Computed values

[MS0] Cr (No. 194): atomic volume = 12 Å³ per atom; vs experiment: Cr (Im-3m): volume 11.99 Å³/atom (diffraction)